First-principles data

Formula, Symmetry, measured, Functional, Result
K₂PbO₃, #193, -, HSE06, theoretical least direct gap 2.52 eV; theoretical band gap with spin-orbit coupling 2.42 eV
AgAlGeSe₄, #82, -, HSE06, theoretical least direct gap 2.51 eV
Ag2CdSiS4, I-42m, "Ag2CdSiS4 (Pmn21): band gap 2.56 eV (powder, diffuse reflectance)", HSE06, theoretical least direct gap 2.26 eV
Ag₂HgGeSe₂S₂, #5, -, HSE06, theoretical least direct gap 0.90 eV; density 5.92 g/cm³; energy above competing phases 12 meV/atom